half-Heusler NbIrSn: calculated and measured properties

Lattice constant a. Measurements give 6.178 Å. Calculations give 6.204 Å with r²SCAN.